{"formula": "CdSiO3", "sg": "C2/m", "xc": "vdW-DF", "conduction-band effective mass [m_e]": 0.35}
{"formula": "BaSrSnPbO6", "sg": "Pmm2", "xc": "PBE", "mass density [g/cm3]": 7.072, "average distance from each atom to its closest neighbor [angstrom]": 2.230, "unit cell dimension a [angstrom]": 5.974, "cell parameter along the b axis [angstrom]": 5.988, "c-axis length [angstrom]": 4.246, "average Sn-site bond length (5 nearest neighbors) [angstrom]": 2.070}
{"formula": "ST12 Ge", "case": "+2.4% uniaxial strain along [110], other dimensions held", "xc": "Tersoff (force field)", "lowest optical phonon frequency at Γ (imaginary shown as negative) [cm^-1]": 55.31}
{"formula": "PdNb2S6", "case": "free-standing 2D crystal, -2% biaxial strain in its plane", "xc": "MACE-MPA-0 (machine-learned potential)", "E_strained − E_unstrained [meV/atom]": 10.52, "mean in-plane stress (σ_xx + σ_yy)/2 (negative in compression) [N/m]": -2.533}
{"formula": "MoWNi", "sg": "P3m1", "xc": "EAM (force field)", "V/N [A^3/atom]": 15.5}
{"formula": "Sn2CGe", "sg": "P-4m2", "xc": "PBE", "remark": "without LO-TO splitting", "highest Γ-point phonon frequency [cm^-1]": 455}
{"formula": "PdCuCoSn", "sg": "Pmm2", "xc": "PET-OMat-S (machine-learned potential)", "formation enthalpy [eV atom⁻¹]": -0.05}
{"formula": "NiPdPt2Co4O8", "sg": "C2/m", "xc": "PBE", "unit cell dimension a [angstrom]": 9.848, "cell parameter along the b axis [angstrom]": 5.681, "c-axis length [angstrom]": 6.757, "mass density [g/cm3]": 9.234, "average distance from each atom to its closest neighbor [angstrom]": 1.920, "angle between the a and c axes of the conventional cell [°]": 119.0}
{"formula": "La2GeI2", "sg": "R-3m", "xc": "LDA", "bulk modulus B_0 [GPa]": 26}
{"formula": "Ga3PAs2", "sg": "Pmm2", "xc": "PBEsol", "formation enthalpy [eV atom⁻¹]": -0.34}
{"formula": "distorted inverse spinel LiCuVO4", "case": "-4.5% biaxial strain in the (010) plane", "xc": "HSE06", "maximum local spin moment [μB]": 0.747, "lab value": "LiCuVO4 (Imma): ordered moment 0.31 μB (for Cu, by neutron diffraction, on a single crystal)"}
{"formula": "ZrS2", "sg": "P-3m1", "xc": "PBE+D3(BJ)", "computed energy band gap [eV]": 0.66, "lab value": "band gap 1.7 eV"}
{"formula": "Sn2HfS5Se", "sg": "P3m1", "xc": "GW (G₀W₀@PBE)", "computed E_g^dir [eV]": 1.938}
{"formula": "c-BP", "case": "+3% uniaxial strain along [111]", "xc": "GW (G₀W₀@PBE)", "computed energy band gap [eV]": 1.87, "lab value": "unstrained BP (F-43m): band gap 2.1 eV (indirect)"}
{"formula": "ordered Na0.5Li0.5AlSe2", "sg": "C2221", "xc": "MACE-MPA-0 (machine-learned potential)", "remark": "without LO-TO splitting", "highest Γ-point phonon frequency [cm^-1]": 378}
{"formula": "ordered SnSeTe0.25S0.75", "case": "free-standing 2D crystal", "xc": "HSE06", "computed E_g^dir [eV]": 1.396}
{"formula": "4H-SiC", "sg": "P63mc", "case": "+1% biaxial strain in the (0001) plane", "xc": "LDA", "E_strained − E_unstrained [meV/atom]": 3.830, "mean biaxial stress (tension positive) [GPa]": 5.950}
{"formula": "SnGeSi2Se8", "sg": "P3", "xc": "MACE-MPA-0 (machine-learned potential)", "lowest optical phonon frequency at Γ (imaginary shown as negative) [cm^-1]": -87.45}
{"formula": "W3ReS6Se2", "sg": "P3m1", "xc": "TPSS", "near-Fermi-level density of states (DOS, window half-width ≈ 0.4 eV) [states/eV per atom]": 0.220}
{"formula": "ordered K0.5Li0.5TaO3", "sg": "R32", "case": "at 4.5 GPa", "xc": "PBEsol", "unit cell dimension a [angstrom]": 5.423, "c-axis length [angstrom]": 13.65, "mass density [g/cm3]": 7.219, "average distance from each atom to its closest neighbor [angstrom]": 2.047, "distance from oxygen to the closest atom in its first coordination shell [angstrom]": 1.959, "distance from oxygen to the furthest atom in its first coordination sphere [angstrom]": 1.992}
{"formula": "In4AlGaSb6", "sg": "P3m1", "case": "-0.8% biaxial strain in the (0001) plane", "xc": "PBE", "remark": "doubtful", "E_strained − E_unstrained [meV/atom]": 1.226}
{"formula": "FeCoSn2", "sg": "P6/mmm", "xc": "MACE-MPA-0 (machine-learned potential)", "elastic stiffness constant C44 [GPa]": 57.87}
{"formula": "LaScSi2O7", "sg": "C2", "xc": "SevenNet-l3i5 (machine-learned potential)", "V/N [A^3/atom]": 13.1}
{"formula": "ZrCl3", "sg": "P-31m", "xc": "vdW-DF-C09", "density of states at the Fermi level [states/eV per atom]": 0.852}
{"formula": "WReSe4", "sg": "P-6m2", "xc": "r2SCAN", "near-Fermi-level density of states (DOS, window half-width ≈ 0.2 eV) [states/eV per atom]": 0.358, "spin polarization P close to the Fermi level [%]": 86.97, "maximum local spin moment [μB]": 0.933}
{"formula": "SrMg2N2", "sg": "P-3m1", "case": "-3.6% biaxial strain in the (0001) plane", "xc": "MACE-MPA-0+D3(BJ) (machine-learned potential)", "E_strained − E_unstrained [meV/atom]": 27.96, "mean biaxial stress (tension positive) [GPa]": -9.429}
{"formula": "Si2CGe", "sg": "R3m", "xc": "PBE", "V/N [A^3/atom]": 15.4}
{"formula": "In5PAs2Sb2", "sg": "Cm", "xc": "PBE", "average In-site bond length (4 nearest neighbors) [angstrom]": 2.740}
{"formula": "InGaS3", "sg": "R3c", "case": "-3% biaxial strain in the (0001) plane", "xc": "r2SCAN", "strain perpendicular to the (0001) plane [%]": 2.234}
{"formula": "Sn2GeSiO8", "sg": "Cmmm", "case": "-1.2% uniaxial strain along [001]", "xc": "rigid-ion Morse (force field)", "E_strained − E_unstrained [meV/atom]": 1.662, "uniaxial stress (tension positive) [GPa]": -4.304}
{"formula": "CdGeBi2", "sg": "P-4m2", "xc": "LDA", "V/N [A^3/atom]": 26.5}
{"formula": "CsRbAgAsCl6", "sg": "F-43m", "xc": "r2SCAN", "hole effective mass m_h* harmonically averaged over directions [m_e]": 0.392}